DFT results

Crystal	Space group	System	Method	Remark	Result	expt.
Ta2Sn	P63/mmc, no. 194	-	r²SCAN	-	density of states within about 0.2 eV of the Fermi level 0.746 states/eV per atom	-
Ba2HFCl2	P-4m2	-	r²SCAN	-	volume 23.3 Å³ per atom	-
SrHgIn2Ge	I4mm, no. 107	-1.6% isotropic strain within the (110) plane	HSE06	-	computed band gap 0.00 eV	-
Ba6MgZnSe8	R32, no. 155	-	PBEsol	-	bulk modulus 38 GPa	-
ZrGe2O6	P-31m, no. 162	-	r²SCAN	doubtful	mean electron effective mass 0.91 electron masses	-
Al2SbAs	P-4m2, no. 115	-	PET-OMat-S+D3(BJ) (machine-learned potential)	-	mean lattice thermal conductivity at 300 K 38.34 W/(m K); lattice thermal conductivity across the c axis at 300 K 40.01 W/(m K); lattice thermal conductivity along the c axis at 300 K 35.01 W/(m K); mean lattice thermal conductivity at 300 K with a single isotope of each element 38.92 W/(m K)	-
Cs2TeCl4I2	I4/mmm	at 4.5 GPa	r²SCAN	without LO-TO splitting	highest zone-center phonon frequency 288 cm⁻¹	-
SrZrPd2	P4/mmm, no. 123	-	AM05	-	volume 21.5 Å³ per atom	-
KLiCdS2	I-4m2, no. 119	at the lattice parameters of KLiZnS2	HSE06	-	mean distance to the nearest neighbour 2.661 Å; mean distance from the Cd site to its 4 nearest neighbours 2.493 Å	-
Lu2AlInO6	P21/c, no. 14	-	HSE06	-	computed smallest direct gap 5.679 eV	-
CsMg2Cl5	C2, no. 5	-	HSE06	-	shear modulus (Hill average) 2.77 GPa; Young's modulus (Hill average) 7.06 GPa; highest zone-centre vibration of the computed cell 421.5 cm⁻¹; Poisson's ratio (Hill average) 0.275; longitudinal speed of sound in a polycrystal 2.037 km/s; transverse speed of sound in a polycrystal 1.134 km/s	-
Sr2AuO2I	R-3m, no. 166	-	r²SCAN	without LO-TO splitting	highest zone-center phonon frequency 591 cm⁻¹	-
BeZnSn2As4	I-42m, no. 121	-	r²SCAN	without LO-TO splitting	highest zone-center phonon frequency 482 cm⁻¹	-
CdZn2PBr3	Pm, no. 6	-	HSE06	-	formation energy -0.81 eV per atom	-
wurtz-stannite Ag2CdSiS4	-	-2.4% isotropic strain within the (010) plane	HSE06	-	computed band gap 2.23 eV	unstrained Ag2CdSiS4 (Pmn21): band gap 2.56 eV (powder, diffuse reflectance)
CuPO2	I-42d	-	r²SCAN	without LO-TO splitting	highest zone-center phonon frequency 397 cm⁻¹	-
RuCo2Ag	P3m1	-	PBEsol	-	elastic constant C12 178.1 GPa; elastic constant C13 116.6 GPa; elastic constant C33 331.4 GPa; elastic constant C44 56.66 GPa; largest spin moment on one atom 1.730 μB; Poisson's ratio (Hill average) 0.327	-
Ti2CuPd5	I4/mmm, no. 139	-	PET-OMat-S (machine-learned potential)	-	bulk modulus 171 GPa	-
Ga2Al2As3Sb	R3m, no. 160	-	HSE06	-	computed smallest direct gap 0.722 eV; hole mass (harmonic mean over directions) 0.180 m_e	-
Sc2AlGa	Fm-3m, no. 225	-	LDA	-	formation energy -0.56 eV per atom	-
GeSiC	P3m1, no. 156	-	r2SCAN+SOC	-	volume 14.0 Å³ per atom	-
AgZnGa6	P4/mmm	-	r²SCAN	-	computed band gap 0.00 eV	-
Si3Ge2Sn	I-4m2, no. 119	uniaxial strain ∥ [001]: -3.6%	GFN1-xTB (tight binding)	without LO-TO splitting	highest zone-center phonon frequency 426 cm⁻¹	-
TiTaPdAl3	Amm2, no. 38	-	HSE06	without LO-TO splitting	highest zone-center phonon frequency 360 cm⁻¹	-
NaAsS2	Cc, no. 9	-	LDA	-	volume 21.2 Å³ per atom	NaAsS2 (P21/c): volume 23.00 Å³/atom (diffraction)
Ba3Lu4O9	R32, no. 155	-	SevenNet-0 (machine-learned potential)	-	shear modulus (Hill average) 54.61 GPa; Young's modulus (Hill average) 140.3 GPa; elastic constant C11 197.1 GPa; elastic constant C12 80.71 GPa; elastic constant C13 51.06 GPa; elastic constant C33 215.2 GPa	-
SrHfP2	R-3m, no. 166	-	r²SCAN	-	computed band gap 0.00 eV	-
CrWSb4	I422	-	PBEsol	-	net magnetic moment 0.36 μB per atom	-
BaMoO4	Cmcm, no. 63	-	HSE06	-	mean electron effective mass 1.34 electron masses	-
LiSr2AuO4	P4/mmm, no. 123	-	SevenNet-0 (machine-learned potential)	-	volume 14.4 Å³ per atom	-
MgRuIrAl	F-43m, no. 216	-	LDA	-	computed band gap 0.00 eV	-
Ca2AuGa	Fm-3m, no. 225	-	PBEsol	-	resistivity at 300 K 13.9 μΩ cm	-